wurtzite BeO, (0001) biaxial strain, ε = -1% by Tersoff (force field) → volume 7 Å³ per atom; vs experiment: unstrained BeO (P63mc): volume = 6.90 Å³/atom (diffraction)
Ga₂Y in #191, (112̄0) biaxial strain, ε = -1.5% by PET-OMAD-S (machine-learned potential) → volume 20 Å³ per atom; vs experiment: unstrained Ga2Y (P6/mmm): volume = 21.05 Å³/atom (diffraction)
ScLiS₂ in #166, at 4 GPa by DFT-PBEsol → volume 16 Å³ per atom
6H-SiC, uniaxially strained by +1.6% along [0001] by GFN1-xTB (tight binding) → volume 11 Å³ per atom; vs experiment: unstrained SiC (6-layer polytype, P63mc): volume = 10.36 Å³/atom (diffraction)